First-principles data

We ran r²SCAN on NaCu4S4 [P2/m, monoclinic] and found that its calculated electronic band gap is 0.00 eV.

When Sr4ZrN4 [Cmcm, orthorhombic] (spin-unpolarized) is calculated with PBE, the theoretical density is 4.56 g/cm^3 and the cohesive energy is 4.50 eV atom⁻¹.

We ran r²SCAN+D4 on H2SiO [P-4, tetragonal] and found that its net spin moment is 0.00 μ_B/atom.

We ran r²SCAN+U on Ho2V2O7 pyrochlore and found that its volume per atom is 11.2 A^3/atom.

When wurtz-stannite Cu2FeSiS4 is calculated with r²SCAN, the shear modulus G is 34 GPa and the Young's modulus of elasticity is 90 GPa.

We ran r²SCAN on K3PdP2I [P2_1/m, monoclinic] and found that its electronic dielectric permittivity εel (r2SCAN meta-GGA) is 5.20.

We ran r²SCAN on LiCaNiF6 [C2/c, monoclinic] and found that its theoretical density is 3.42 g/cm^3, its energy relative to the most stable decomposition products is 11 meV per atom and its cohesive energy is 4.51 eV atom⁻¹.

We ran r²SCAN on Li13Sn5 [P-3m1, trigonal] and found that its volume per atom is 18.0 A^3/atom. When it is measured, the volume is 18.20 Å³/atom (diffraction).

When CoMnF6 [C2/c, monoclinic] is calculated with r²SCAN+U, the E_f is -2.43 eV atom⁻¹.

We ran r²SCAN on VRe2C2 [Cmcm] and found that its net spin moment is 0.00 μ_B/atom.

We ran r²SCAN on Ni3Pt3GeSi2 [P-62m] (no spin) and found that its theoretical density is 12.73 g/cm^3, its cohesive energy is 5.42 eV atom⁻¹ and its density of states at the Fermi energy is 0.22 per eV per atom.

When Mo2FeB [Cmcm, orthorhombic] (double counting: fixed, kelvin: 600) is calculated with PBEsol+DMFT at 600 K with a fixed double counting, the magnetic-ion contribution to the states at the poorer edge of the DMFT gap (0 if there is no gap or a wide band sets it) is 0.0 %.